Calculated properties

PBEsol run on ScHfCu2 (space group I4/mmm) (remark: without LO-TO splitting) finished: highest optical phonon frequency at Γ = 226 cm-1
PET-OMAD-S (machine-learned potential) run on orthorhombic ordered Ta1.5Nb0.5Rh2In (space group Amm2, No. 38), (010) in-plane biaxial strain of -0.8% finished: min. optical phonon freq. at Γ (imag. as negative) = 90.23 cm-1
r²SCAN run on trigonal AlB2P2Sb (space group P3m1, No. 156) finished: heat of formation = -0.07 eV per atom
HSE06 run on BeIn2SnAs2P2 (space group C2), at 1 GPa finished: a-axis lattice constant = 12.87 Å, b-axis lattice constant = 5.702 Å, c-axis lattice parameter = 5.698 Å, density ρ = 5.030 g/cm3, mean distance to the closest neighbouring atom = 2.345 Å, distance from arsenic to the closest atom in its first coordination shell = 2.292 Å
rSCAN run on CsO (space group Immm) finished: direction-averaged hole mass mh (harmonic mean) = 1.697 m_0
PBEsol run on monoclinic Y2S3 (diyttrium trisulfide) (space group C2/c, No. 15) finished: static εr = 16.8
mBEEF run on trigonal molybdenum ruthenium iridium oxide (MoRuIrO6) (space group P3m1, No. 156), (0001) in-plane biaxial strain of +0.5% finished: DOS within ~0.2 eV of EF = 0.243 states/eV per atom, spin polarization near EF = 7.21 %, highest spin moment of any atom = 1.791 μ_B, E_strained − E_unstrained = 0.654 meV per atom, mean in-plane stress (negative in compression) = 2.680 GPa
r2SCAN-L run on tetragonal yttrium orthoniobate finished: calculated lowest direct bandgap = 4.080 eV; vs lab value: YNbO4 (C2/c): band gap 4.1 eV
PBEsol run on orthorhombic intermetallic TaWMo (space group Amm2, No. 38) finished: heat of formation = -0.12 eV per atom
OFR2 run on NaGeH (space group P21/m), on the lattice of NaSnH finished: calculated E_gap = 0.00 eV
MS1 run on tetragonal ZnO (zinc monoxide) (space group I4/m, No. 87) finished: mean atomic volume = 14.3 Å^3/atom; vs lab value: ZnO (P63mc): volume 11.80 Å³/atom (diffraction)
LDA run on Y2ScGaN4 (space group Pmmm) finished: direction-averaged hole mass mh (harmonic mean) = 0.308 m_0